Formula  Space group  Case  Theory  Atomic volume [Å3/atom]  experiment
Ti₂Mo  C2/m  -  r2SCAN meta-GGA  16.4  -
ScTe  P63/mmc  -  PET-OMat-S (machine-learned potential)  25.6  volume = 24.71 Å³/atom (293 K, diffraction)
MoCu₃  Pmm2  -  EAM (force field)  13.5  -
Sn3S5Se  P31m  -0.75% biaxial strain in the (0001) plane  HSE06+D3(BJ)  22.1  -
ordered Hg₀.₂₅Zn₀.₇₅O  P-4m2  -  BLYP  14.1  -
TiSnPtS₆  R3  at 2 GPa  r2SCAN+D3(BJ)+SOC  19.7  -
InGa₃P₃Sb  Pm  -  PET-OMat-S (machine-learned potential)  24.5  -
HgSc₄As₄Se  R3m  -  r2SCAN meta-GGA  28.5  -
Ti₂Ge  P-62m  -  r2SCAN meta-GGA  16.2  -
LaLuNb₂O₈  Cm  -  r2SCAN meta-GGA  13.4  -
Sr2GeSe4  P21/m  -  vdW-DF2  31.2  Sr2GeSe4 (Ama2): volume = 28.70 Å³/atom (diffraction)
antiperovskite Ca₃NSb  -  at 1.5 GPa  AM05  21.8  Ca3NSb (Pm-3m) at ambient pressure: volume = 22.87 Å³/atom (diffraction)
NiCu₃Ag₂  P-3m1  -  DFT (PBEsol)  13.1  -
Cu2Sb-type manganese aluminum germanide  -  -1% strain applied along the [001] axis  r2SCAN meta-GGA  14.8  unstrained MnAlGe (P4/nmm): volume = 15.15 Å³/atom (diffraction)
YCo2NiB  P4/mmm  -  PET-OMat-S (machine-learned potential)  12.5  -
ordered MgSe₀.₂₅Te₀.₇₅  I-42m  -  DFT-LDA  30.6  -
InGaAl₂P₄  Cm  biaxially strained by -1.5% in the (001) plane  r2SCAN meta-GGA  21.3  -
MoPt8  I4/mmm  -  r2SCAN meta-GGA  15.3  -
Tl3InH4S4  P1  -  rVV10  23.7  -
Tl₂GeS  I-42d  -  HSE06 hybrid DFT  30.2  -
BiAlSe3  R3m  -  rVV10  25.9  -
Ag₂AuSn₂  P3m1  at 3 GPa  WC  20.9  -
TaCr₂C₂N  Amm2  -  r2SCAN meta-GGA  9.2  -
Y₂Co₄AlGa₃  Amm2  -  r2SCAN+rVV10  15.8  -